Computed values

When Al<sub>2</sub>Se<sub>2</sub>Te (space group Immm) is calculated with HISS, the theoretical smallest direct gap is 1.169 eV. We ran WC on the Au-Cd compound Au<sub>3</sub>Cd (space group Pm-3m) (remark: doubtful) and found that its mean Fermi velocity is 10.98 10⁵ m/s. When lithium yttrium rhodium phosphide (LiYRhP) (space group F-43m) is calculated with DFT-LDA, the volume is 14.8 Å³ per atom. When the V-Mn-Al compound VMnAl (space group I4mm) is calculated with HISS, the lowest optical phonon at the zone centre (negative if imaginary) is 281.2 cm⁻¹. When CuPt-ordered In<sub>0.5</sub>Al<sub>0.5</sub>P (space group R3m) is calculated with r2SCAN meta-GGA (remark: without LO-TO splitting), the highest zone-center phonon frequency is 424 cm⁻¹. We ran r2SCAN meta-GGA on MoWPt8 (space group P4/m) and found that its density is 20.10 g/cm³, its mean distance to the nearest neighbour is 2.741 Å, its lattice constant a is 6.241 Å, its lattice constant c is 3.903 Å, its mean distance from Mo to its 12 nearest neighbours is 2.772 Å and its mean distance from W to its 12 nearest neighbours is 2.764 Å. We ran DFT (PBEsol) on ordered La<sub>3</sub>NSe<sub>1.5</sub>S<sub>0.5</sub> (space group C2) and found that its density of states within about 0.4 eV of the Fermi level is 0.434 states/eV per atom, its shear modulus (Hill average) is 45.69 GPa, its Young's modulus (Hill average) is 117.2 GPa, its Poisson's ratio (Hill average) is 0.282, its longitudinal speed of sound in a polycrystal is 4.763 km/s and its transverse speed of sound in a polycrystal is 2.624 km/s. When TiNb2N (space group P4/nmm) is calculated with TM, the theoretical band gap is 0.00 eV. When ordered Hf<sub>0.5</sub>Zr<sub>0.5</sub>Mo (space group Fm-3m) (using the HfTaMo<sub>2</sub> cell parameters) is calculated with SCAN (remark: doubtful: the average over energy may be far from the value at the Fermi level itself, and can even change the other way), the density of states within about 0.2 eV of the Fermi level is 1.479 states/eV per atom. Experimentally, NbN (P-6m2) has a volume of 10.44 Å³/atom (diffraction). When WC-type niobium nitride (space group P-6m2) is calculated with HSEsol, the volume is 10.5 Å³ per atom. We ran r2SCAN meta-GGA on L12 Pt<sub>3</sub>Ag (+1.6% axial strain in the [001] direction) and found that its density of states within about 0.2 eV of the Fermi level is 0.883 states/eV per atom, its mean Fermi velocity is 4.354 10⁵ m/s, its energy relative to the unstrained cell is 1.429 meV/atom and its uniaxial stress, positive in tension is 1.816 GPa. When ordered Cd<sub>0.75</sub>Hg<sub>0.25</sub>SbAs<sub>0.75</sub>P<sub>0.25</sub> (space group R3m) is calculated with r2SCAN meta-GGA, the density of states within about 0.4 eV of the Fermi level is 0.372 states/eV per atom, the highest zone-centre vibration of the computed cell is 210.4 cm⁻¹ and the energy of mixing from Cd3HgSb4As4 and Cd3HgSb4P4 in the R3m structure is 3.737 meV/atom. We ran DFT (PBEsol) on lead calcium sulfide (Pb<sub>2</sub>CaS<sub>3</sub>) (space group P-3m1) (remark: doubtful) and found that its static dielectric constant is 42.0. When yttrium indium nitride (Y<sub>3</sub>InN) (space group Pm-3m) (ε<sub>biax</sub> = +0.75% in the (001) plane) is calculated with DFT (PBEsol), the resistivity times mean free path, ρλ (along c) is 23.44 10⁻¹⁶ Ω m², the energy relative to the unstrained cell is 1.627 meV/atom and the mean in-plane stress, positive in tension is 1.563 GPa. When sodium barium titanium oxide (NaBaTi<sub>2</sub>O<sub>6</sub>) (space group P4/mmm) is calculated with SevenNet-0 (machine-learned potential) (remark: without LO-TO splitting), the highest zone-center phonon frequency is 690 cm⁻¹. Experimentally, BaS2 (C2/c) has a volume of 29.04 Å³/atom (diffraction). We ran HSE06 hybrid DFT on BaS2 (space group Immm) and found that its volume is 30.5 Å³ per atom. Experiment gives NbS2 (phase not stated) a formation enthalpy of -356 kJ/mol (298.15 K). When niobium disulfide (NbS<sub>2</sub>) (space group P6<sub>3</sub>/mmc) is calculated with SevenNet-0 (machine-learned potential) (remark: doubtful: it includes the strain energy of another functional's geometry), the formation energy is -0.99 eV per atom. When ordered Mg<sub>0.2</sub>Hg<sub>0.2</sub>Zn<sub>0.6</sub>Se (space group R3m) (using the MgHgZn<sub>3</sub>S<sub>5</sub> cell parameters) is calculated with r2SCANh, the theoretical band gap is 1.78 eV. When ordered Ta<sub>0.25</sub>Nb<sub>0.75</sub> (space group P2/m) (using the TaMo<sub>3</sub> cell parameters) is calculated with DFT-LDA, the density of states within about 0.2 eV of the Fermi level is 1.265 states/eV per atom. When N<sub>2</sub>S<sub>3</sub>O (space group Cc) (under 8 GPa) is calculated with PBEsol+D3, the lowest optical phonon at the zone centre (negative if imaginary) is 86.66 cm⁻¹. We ran PBEsol0 on Ba<sub>2</sub>H<sub>2</sub>AtCl (space group P4mm) (remark: doubtful: it includes the strain energy of another functional's geometry) and found that its energy of mixing from BaHAt and BaHCl in the P4/nmm structure is 28.78 meV/atom. When Ra2LaFeO6 (space group Fm-3m) is calculated with HSE06 hybrid DFT (remark: not the ground state; without LO-TO splitting), the highest zone-center phonon frequency is 669 cm⁻¹. When MgAl2Se4 (space group I-42m) (-1.5% biaxial strain in the (001) plane) is calculated with DFT-LDA, the theoretical band gap is 2.06 eV. We ran SevenNet-l3i5 (machine-learned potential) on La<sub>2</sub>Y<sub>2</sub>O<sub>4</sub>TeSe (space group Amm2) and found that its highest zone-centre vibration of the computed cell is 554.8 cm⁻¹ and its energy of mixing from LaYO2Te and LaYO2Se in the I4mm structure is 4.507 meV/atom.